Simulation summary

AgGaSr₂ (space group No. 38) / r²SCAN / calculated band gap 0.00 eV
Ir₂Ni (space group No. 164) / HSE06 / calculated band gap 0.00 eV
D019 Fe3Ga (space group P63/mmc), -1.6% biaxial strain in the (10-10) plane / PBEsol (remark: without LO-TO splitting) / highest optical phonon frequency at Γ 321 1/cm
MnFe (space group Cmmm) / MEAM (force field) / mean atomic volume 12.1 Å³/atom
CsIO₃ (space group No. 160) / AFQMC / cohesive energy 3.113 eV/atom
Cu₃Se₂ (space group No. 155) / PBEsol / mean atomic volume 16.2 Å³/atom [observed: Cu3Se2 (P-421m): volume = 17.54 Å³/atom (diffraction)]
ordered ZnSnAs₁.₅Sb₀.₅ (space group No. 5), -1.6% biaxial strain in the (001) plane / r²SCAN / E_strain 4.574 meV atom⁻¹ / average of the two in-plane principal stresses (tension taken as positive) -1.743 GPa
rhombohedral Bi (space group R-3m), -1.5% uniaxial strain along [1-100] / HSE12s / lowest q = 0 optical phonon frequency ν_opt (minus sign if imaginary) 92.87 1/cm
Co₅MnPt₂ (space group No. 139) / PBEsol (remark: doubtful) / excess enthalpy over a mechanical mixture of Pm3̄m Co₃Pt and Pm3̄m Mn₃Pt 3.848 meV atom⁻¹
KLiTe₂Zn (space group No. 156) / PBEsol / lowest q = 0 optical phonon frequency ν_opt (minus sign if imaginary) 49.63 1/cm
KHg2InSe4 (space group I222), +3% shear strain between [100] and [010] / SCAN / calculated minimum direct energy gap 1.801 eV
CdHg₅S₂Se₄ (space group No. 1), -0.5% biaxial strain in the (001) plane / Stillinger-Weber (force field) (remark: without LO-TO splitting) / highest optical phonon frequency at Γ 346 1/cm
ordered Mg₀.₂Hg₀.₄Zn₀.₄Te (space group No. 119) / PBEsol / lowest q = 0 optical phonon frequency ν_opt (minus sign if imaginary) 19.46 1/cm
LiTiPdGa (space group F-43m) / PET-OMAD-S+D3(BJ) (machine-learned potential) / formation enthalpy -0.62 eV/atom
CrVZr₂ (space group No. 166) / LDA (remark: doubtful: it includes the strain energy of another functional's geometry) / formation enthalpy 0.26 eV/atom
BiBr₃ (space group No. 12), +0.5% biaxial strain in the (001) plane / rVV10 / mean atomic volume 35.8 Å³/atom [observed: unstrained BiBr3 (C2/m): volume = 36.37 Å³/atom (diffraction)]
Ag₂I₄Te (space group No. 87), -1.6% biaxial strain in the (100) plane / HSE06 / calculated band gap 2.40 eV
SrZrO3 (space group R-3) / r²SCAN / formation enthalpy -3.53 eV/atom [observed: SrZrO3 (Pnma): formation enthalpy = -1767.3 kJ/mol, or -3.6634 eV/atom (298 K)]
CdLa2SiO6 (space group R-3) / HSE06 / calculated band gap 5.51 eV
Br₄Cl₂Rb₂Zr (space group No. 12) / r²SCAN (remark: without LO-TO splitting) / highest optical phonon frequency at Γ 305 1/cm
rock-salt CTa (space group No. 225), -0.8% biaxial strain in the (110) plane / HSE06 / calculated band gap 0.00 eV
Sn3InN (space group Pm-3m) / r2SCAN+rVV10 / mean atomic volume 21.9 Å³/atom
Au₃InPd₂ (space group No. 187) / MS-PBEl / formation enthalpy -0.12 eV/atom
orthorhombic HgO / PET-OMAD-S+D3(BJ) (machine-learned potential) (remark: without LO-TO splitting) / highest optical phonon frequency at Γ 575 1/cm
ordered In₀.₇₅Ga₀.₂₅Se₀.₅S₀.₅ (space group No. 160) / HSE06+D3(BJ) / calculated minimum direct energy gap 1.494 eV
ordered GeS₀.₆Se₀.₄ (space group No. 166) / PBEsol (remark: without LO-TO splitting) / highest optical phonon frequency at Γ 247 1/cm
CuGaHg₂STe₃ (space group No. 8) / HSE06 / calculated band gap 0.63 eV
BFe (space group No. 63), +6.75% shear strain between [100] and [001] / rVV10+SOC / calculated band gap 0.00 eV [observed: unstrained BFe (Pnma): band gap = 0 eV (a metal, no gap)]
GeHfO₄ (space group No. 65) / PBEsol / mean atomic volume 11.0 Å³/atom [observed: GeHfO4 (I41/a): volume = 10.34 Å³/atom (diffraction)]
infinite-layer CaCuO₂ / optB86b-vdW / mean density of states in a window of roughly ±0.2 eV centred on EF 0.180 states/eV per atom / average vF 6.596 10⁵ m/s
Hg₆S₂Se₃Te (space group No. 1) / PBEsol / transverse sound velocity vt of the polycrystalline aggregate 1.350 km s⁻¹ / Debye temperature from elastic constants 148.4 K
AlAuS₂ (space group No. 166) / DD-r2SCANH / calculated band gap 2.73 eV